Calculated properties

cubic FeRu₂Sn [Fm-3m] by AM05 => formation energy from the elements 0.01 eV atom⁻¹
trigonal AlCu₂O₄Sc [P-3m1] by SevenNet-l3i5 (machine-learned potential) => formation energy from the elements -2.16 eV atom⁻¹
WC [P63mc] by WC => formation energy from the elements 0.46 eV atom⁻¹ [observed: WC (P-6m2): formation enthalpy = -41 kJ/mol (298 K)]
Y4AsO4Cl [P2/m] by MACE-MPA-0 (machine-learned potential) => formation energy from the elements -3.07 eV atom⁻¹
rhombohedral As₂BIn [R3] by PBE+D3(BJ) => formation energy from the elements 0.39 eV atom⁻¹
cubic ordered Ta₀.₅Nb₀.₅Co₂ [F-43m], moments aligned ferromagnetically by DFT (PBEsol) => formation energy from the elements -0.23 eV atom⁻¹
cubic Ba₂O₆TiZr [Fm-3m] by DFT-LDA (remark: doubtful: it includes the strain energy of another functional's geometry) => formation energy from the elements -3.56 eV atom⁻¹
trigonal Ga₂PtZn [P-3m1] by DFT (PBE) => formation energy from the elements -0.33 eV atom⁻¹
cubic O₆Pb₂SnZr [Fm-3m] by MACE-MPA-0 (machine-learned potential) => formation energy from the elements -2.04 eV atom⁻¹
cubic double perovskite cesium silver indium bromide by r2SCAN meta-GGA => formation energy from the elements -1.49 eV atom⁻¹
tetragonal BiGeSbSe₄ [I-4m2] by DFT-LDA => formation energy from the elements -0.18 eV atom⁻¹
orthorhombic O₆Pb₂SnTi [Pmm2] by TPSS (remark: doubtful: it includes the strain energy of another functional's geometry) => formation energy from the elements -1.92 eV atom⁻¹
monoclinic HgIn₂Mg₂Pb [Pm] by DFT (PBEsol) => formation energy from the elements -0.09 eV atom⁻¹
hexagonal Fe₄ScTa [P-6m2], moments aligned ferromagnetically by DFT (PBE) (remark: doubtful: it includes the strain energy of another functional's geometry) => formation energy from the elements -0.20 eV atom⁻¹
rhombohedral tricobalt tellurate [R3] by r2SCAN meta-GGA (remark: not the ground state; doubtful: it includes the strain energy of another functional's geometry) => formation energy from the elements -1.12 eV atom⁻¹
hexagonal Bi₂Cr₃Fe₃ [P-6m2] by MACE-MPA-0 (machine-learned potential) => formation energy from the elements 0.43 eV atom⁻¹
orthorhombic As₂Br₂Na₃Sb [Fmm2] by PBEsol+D3(BJ) (remark: doubtful: it includes the strain energy of another functional's geometry) => formation energy from the elements -0.65 eV atom⁻¹
trigonal C₂Ge₂Si₃Ta [P3m1] by DFT (PBE) => formation energy from the elements 0.18 eV atom⁻¹
rhombohedral AgCuNi₄Sn₂ [R-3m] by DFT (PBE) => formation energy from the elements -0.09 eV atom⁻¹
orthorhombic CuS₃Ta [Amm2] by PET-OMat-S (machine-learned potential) => formation energy from the elements -0.43 eV atom⁻¹
orthorhombic C₃Pb₅ [Pmm2] by DFT (PBE) => formation energy from the elements 1.27 eV atom⁻¹
alpha-aluminum oxide by DFT (PBE) (remark: doubtful: it includes the strain energy of another functional's geometry) => formation energy from the elements -2.94 eV atom⁻¹ [observed: formation enthalpy = -1675 kJ/mol (298.15 K)]
Zr4RuPt3Si4 [Pm] by WC (remark: doubtful: it includes the strain energy of another functional's geometry) => formation energy from the elements -1.14 eV atom⁻¹
tetragonal As₂Cu₄S [P4/mmm] by DFT (PBE) => formation energy from the elements 0.22 eV atom⁻¹